- Mg2FeO4 (space group Cmmm), spins 120° spiral: WC calculated band gap 0.00 eV
- BrNaO2 (space group C2/c, monoclinic), in the unit cell of NaO2Cl: MACE-MPA-0 (machine-learned potential) shear modulus (Hill average) 16.12 GPa, Young's modulus (Hill average) 41.29 GPa, Poisson's ratio (Hill average) 0.280, longitudinal speed of sound in a polycrystal 3.876 km/s, transverse speed of sound in a polycrystal 2.141 km/s, elastic Debye temperature 282.3 K
- Ag12Al5Ga (space group P-62m): GAM formation energy 0.02 eV per atom
- Pt2Se5TeV (space group Cm, monoclinic): PBEsol+SOC calculated band gap 0.00 eV
- Cr3Ir (space group Pm-3m, cubic): BEEF-vdW volume 12.6 Å³ per atom [lab value: Cr3Ir (Pm-3n): volume 12.71 Å³/atom (diffraction)]
- CsCl-type MgY: PET-OMat-S (machine-learned potential) volume 27.4 Å³ per atom [lab value: volume 27.20 Å³/atom (diffraction)]
- AuCa2CdZn4 (space group Pm, monoclinic): PET-MAD-S 1.6 (machine-learned potential) volume 20.0 Å³ per atom
- AuEu (space group Cmcm, orthorhombic), biaxially strained by +0.8% in the (001) plane: DFT (PBEsol) volume 25.8 Å³ per atom
- C12H12S4 (space group P2_1/c, monoclinic), under 1 GPa pressure: TASK calculated smallest direct gap 1.806 eV
- O8SiSn2Zn2 (space group C2/m, monoclinic): DFT (PBEsol) calculated band gap 1.49 eV
- Ca3HfRh8 (space group P3m1, trigonal): r2SCAN+rVV10+SOC volume 16.9 Å³ per atom
- antifluorite lithium sulfide: PBEsol+D3(BJ) Poisson's ratio (Hill average) 0.199, longitudinal speed of sound in a polycrystal 7.368 km/s, transverse speed of sound in a polycrystal 4.516 km/s, elastic Debye temperature 608.0 K
- HfO6Pb2Sn (space group P4/mmm, tetragonal): RPA@r2SCAN formation energy -2.17 eV per atom
- CuGa2PS2 (space group I-4m2, tetragonal): sX-LDA calculated smallest direct gap 1.525 eV, hole mass (harmonic mean over directions) 0.349 m_e
- Cd6Te7Zn (space group R3m, rhombohedral): WC (remark: doubtful: it includes the strain energy of another functional's geometry) formation energy -0.23 eV per atom
- Al4Co2Ru (space group R3m, rhombohedral): MACE-MPA-0 (machine-learned potential) (remark: without LO-TO splitting) highest zone-center phonon frequency 316 cm⁻¹